compound & symmetry & case & functional & result & experiment \\
\hline
trigonal tellurium & P3₁21 & (0001) surface plane, 8.0 Å film & r2SCAN meta-GGA & vacuum work function 4.72 eV & Te (A8, P3121): work function = 4.73 eV (thermionic) \\
fcc cobalt & - & (1 1 1) surface plane, 10.1 Å film & DFT-LDA & density of states within about 0.2 eV of the Fermi energy 1.205 states/eV per atom; spin polarization near EF -72.39 %; maximum spin magnetic moment on a single atom 1.724 μ_B & - \\
MoS₄W & Pm & sheet, 1 layer & HSE06@PBE & electron affinity 3.62 eV & - \\
GaMn₂Si & Pmn2₁ & (1 0 0) surface plane, 5.8 Å film & DFT (PBE) & calculated band gap Eg 0.00 eV & - \\
rutile germanium dioxide & P4₂/mnm & - & DFT-LDA & mean atomic volume 9.2 Å3/atom & volume = 9.26 Å³/atom (diffraction) \\
zincblende GeSi & F4̄3m & - & GFN1-xTB (tight binding) & θD from elastic constants 384.0 K & - \\
MgIn & P4/mmm & (110) surface, 6.9 Å film & DFT (PBEsol) & density of states within about 0.2 eV of the Fermi energy 0.608 states/eV per atom & - \\
cubic indium nitride & - & (1 1 0) surface plane, 14.3 Å film & WC & calculated band gap Eg 0.27 eV & bulk InN (zincblende, F-43m): band gap = 0.61 eV (direct) \\